First-principles data

Task: estimate the HISS result for CoZr₂Ge (space group #11).
Answer: density of states within about 0.2 eV of the Fermi level 0.728 states/eV per atom

Q: What does r2SCAN give for S incorporated on the N sublattice (site 5 of 6) in WBaN₃ (space group #1) (substitution level 1/18)?
A: The lattice constant a is 3.734 Å, the lattice constant b is 6.659 Å, the lattice constant c is 7.022 Å, the mean distance from the doped site to its nearest neighbour is 1.733 Å and the change in volume per atom is 3.833 %.

Task: estimate the OFR2 result for Lu incorporated on the Sc sublattice (next to 4 As and 2 Se) in Sc₅As₂Se₂ (space group #64) (substitution level 1/20).
Answer: density of states within about 0.4 eV of the Fermi level 0.777 states/eV per atom

Q: What does r2SCAN give for a neutral missing Te atom (6-fold site) in Pd₂Te₃ (space group #166) (calculated in a cell of 35 atoms)?
A: The mean outward shift of the defect site's first shell of neighbours is -0.029 Å and the largest shift of a host atom is 0.145 Å.

Task: estimate the r2SCAN result for Pt incorporated on the Co sublattice in Al₄Ni₃Co (space group #12) (substitution level 1/4) (remark: doubtful).
Answer: substitution energy -0.84 eV

Q: What does HSE06 give for ordered Mg₀.₂₅Cd₀.₇₅Te (space group #215)?
A: The lattice constant a is 6.535 Å, the density is 5.187 g/cm³, the mean distance to the nearest neighbour is 2.814 Å and the mean distance from Te to its 4 nearest neighbours is 2.830 Å.

Q: What does r2SCAN give for the (010) face of CrV (space group #65) (d_slab = 4.1 Å)?
A: The work function is 4.86 eV.

Task: estimate the WC result for CaCs₂ICl₃ (space group #71).
Answer: mean electron effective mass 0.40 electron masses

Task: estimate the HSE06 result for a neutral interstitial Cu atom in BiAgCa (space group #36) (calculated in a cell of 24 atoms).
Answer: computed gap between filled and empty levels 0.000 eV

Task: estimate the r2SCAN result for Re substituting for Si in NiSi2 (space group Fm-3m) (1 in 32).
Answer: density of states within about 0.4 eV of the Fermi level 0.303 states/eV per atom

Q: What does r2SCAN give for Br incorporated on the I sublattice (site 1 of 2) in a sheet of zirconium(II) iodide (ZrI₂) (substitution level 1/24)?
A: The electron affinity is 3.79 eV.

Q: What does LDA give for the (010) surface of K2S2O5 (space group P21/m) (12.3 Å film) (remark: doubtful: it includes the strain energy of another functional's geometry)?
A: The surface energy is 0.35 J/m².

Q: What does r2SCAN give for a sheet of H2Cd2O3?
A: The ionization potential is 4.02 eV.

Task: estimate the PBEsol result for a neutral Si interstitial in Sn₂Si₅CGe₆ (space group #1) (28-atom cell, μ_i = μ_i(pure element)).
Answer: formation energy 0.60 eV

Task: estimate the HSE06 result for In₂GeTe (space group #122).
Answer: computed smallest direct gap 0.378 eV

Q: What does optB88-vdW give for the (110) face of In₂Te (space group #12) (d_slab = 12.4 Å) (remark: doubtful: it includes the strain energy of another functional's geometry)?
A: The surface energy is 0.38 J/m².

Task: estimate the MACE-MPA-0 (machine-learned potential) result for Ga₄Cr₂Sc (space group #139).
Answer: lowest optical phonon at the zone centre (negative if imaginary) 92.26 cm⁻¹

Task: estimate the r²SCAN+D3(BJ)-ATM result for the (100) face of Al₄CuPt (space group #12) (d_slab = 6.7 Å).
Answer: work function 4.32 eV

Task: estimate the r2SCAN result for scheelite-type YVO4 (space group I41/a).
Answer: volume 11.8 Å³ per atom
Measurements on YVO4 (I41/amd) find a volume of 13.28 Å³/atom (diffraction).

Task: estimate the HSE06 result for the (112̄0) face of Ga₂CuInO₄ (space group #187) (d_slab = 4.5 Å).
Answer: ionization potential 4.98 eV

Task: estimate the r2SCAN result for Ge incorporated on the In sublattice (site 2 of 2) in In₃AuPd₁₂ (space group #123) (substitution level 1/6).
Answer: density of states within about 0.4 eV of the Fermi level 0.739 states/eV per atom

Task: estimate the LDA result for the (110) surface of Mg4Ag5Bi (space group P4/mmm) (9.5 Å film).
Answer: computed band gap 0.00 eV

Q: What does rMS-RPBEl give for a neutral missing As atom (site 1 of 2) in ordered InAs₀.₇₅Sb₀.₂₅ (space group #121) (32-atom cell, μ_i = μ_i(pure element)) (remark: doubtful: it includes the strain energy of another functional's geometry)?
A: The formation energy is 2.33 eV.

Task: estimate the HSE06 result for a neutral missing Ni atom (next to 12 Ni) in Ni₃Cr (space group #123) (calculated in a cell of 36 atoms).
Answer: density of states within about 0.4 eV of the Fermi level 0.897 states/eV per atom

Q: What does PET-OMat-S (machine-learned potential) give for W2MoCrC4 (space group P-62m)?
A: The shear modulus (Hill average) is 223.0 GPa, the Young's modulus (Hill average) is 550.3 GPa, the elastic constant C11 is 573.0 GPa, the elastic constant C12 is 184.2 GPa, the elastic constant C13 is 208.1 GPa and the elastic constant C33 is 792.0 GPa.

Task: estimate the MACE-MPA-0 (machine-learned potential) result for a neutral Al-on-Rh antisite in RhCu2Al4 (space group Cmmm) (42-atom cell, from the pure elements).
Answer: formation energy 3.16 eV

Task: estimate the r2SCAN result for RhY₃ (space group #62).
Answer: volume 27.3 Å³ per atom

Task: estimate the r²SCAN+rVV10 result for Ni₄La₆N₆Sb₃P (space group #38).
Answer: computed band gap 0.00 eV

Q: What does TM give for the (110) face of SnAuCu (space group #216) (d_slab = 6.4 Å)?
A: The work function is 4.46 eV.

Q: What does HSE06 give for the (010) surface of BaO3 (space group Aea2) (7.1 Å film)?
A: The computed smallest direct gap is 4.323 eV.

Q: What does SevenNet-l3i5 (machine-learned potential) give for CuSc₃Mg₂ (space group #123)?
A: The formation energy is -0.13 eV per atom.

Task: estimate the HSE06 result for Pt6CuSb (space group P4/mmm).
Answer: density of states within about 0.4 eV of the Fermi level 0.509 states/eV per atom